Computed values

## L12 AgPt3
PBE results
volume: 16 Å³/atom
experiment: volume 14.83 Å³/atom (diffraction)

## Cs2Mg2Br3I3 (#187)
PBEsol results
mean electronic relative permittivity: 3.458
long-wavelength refractive index (mean over directions): 1.860
birefringence (extraordinary less ordinary index): 0.000

## LiAlH4 (Cmm2), neutral Al vacancy, under +0.75% of biaxial strain in the (110) plane, 48-atom cell
PBEsol results
mean outward shift of the defect site's first shell of neighbours: -0.656 Å
largest shift of a host atom: 0.671 Å

## CdZnSSe (#156), (11-20)-oriented surface, 6.2 Å slab
PET-OMat-S (machine-learned potential) results
surface energy: 0.3 J/m2

## lead tin oxide PbSnO2 (#99), nanosheet, 3L
rev-vdW-DF2 results
remark: doubtful
ionization energy: 5.6 eV

## ferroelectric lithium metatantalate, neutral vacancy on the oxygen sublattice (V_{O}), supercell size: 40 atoms, reference: pure elements
AM05 results
remark: doubtful: it includes the strain energy of another functional's geometry
formation energy: 6.4 eV

## ordered Cd0.5Zn0.5O (#156), nitrogen replacing oxygen (N_{O}) (next to 3 Cd and 1 Zn), -2.4% biaxial strain in the (0001) plane (indexed on the ordered cell), 5.56% N doping
PBEsol results
lattice constant a: 3.292 Å
lattice constant c: 5.772 Å
mean distance from the doped site to its 4 nearest neighbours: 2.082 Å
change in volume per atom: 0.233 %

## L12 Pd3Pt (#221)
PBE results
energy of mixing from Pd and Pt in the Fm-3m structure: -17.27 meV/atom

## copper indium oxide CuIn5O8 (#216), neutral vacancy on the indium sublattice (V_{In}) (6-fold site), simulation box of 28 atoms
PBE results
remark: doubtful
density of states within about 0.4 eV of the Fermi level: 0.413 states/eV per atom

## ordered TiSi0.75Ge0.25 (#69), neutral vacancy on the germanium sublattice (V_{Ge}), supercell size: 32 atoms, reference: pure elements
LAK results
remark: doubtful: it includes the strain energy of another functional's geometry
formation energy: 1.7 eV

## titanium palladium silicide TiPdSi2 (#26), (010)-oriented surface, 4.8 Å slab
r2SCAN results
surface energy: 1.3 J/m2

## Mg-Ag compound MgAg (#166)
PBE results
density of states within about 0.2 eV of the Fermi level: 0.314 states/eV per atom
mean Fermi velocity: 11.27 10⁵ m/s

## magnesium cadmium zinc selenide Mg3Cd2ZnSe6 (#8)
PBEsol results
lattice constant a: 15.52 Å
lattice constant b: 4.198 Å
lattice constant c: 9.987 Å
β of the conventional cell: 105.3 °

## ordered Mg0.25Zn0.75O (#156), neutral vacancy on the magnesium sublattice (V_{Mg}) (site 2 of 2), simulation box of 48 atoms
PBEsol results
remark: doubtful: the moment doesn't fit the electron count, so bands are partly filled on this k-mesh
net spin moment of the cell: 1.753 μB
largest spin moment on one atom: 0.280 μB

## monoclinic BiSbO4 (C2/c), Pb substituting for Bi, 16.7% Pb
PBE results
lattice constant a: 12.14 Å
lattice constant b: 4.970 Å
lattice constant c: 5.687 Å
mean distance from the doped site to its 4 nearest neighbours: 2.305 Å
change in volume per atom: 1.008 %

## Ni-Fe-Pt compound Ni4Fe3Pt (#139)
EAM (force field) results
transverse speed of sound in a polycrystal: 2.275 km/s
elastic Debye temperature: 340.1 K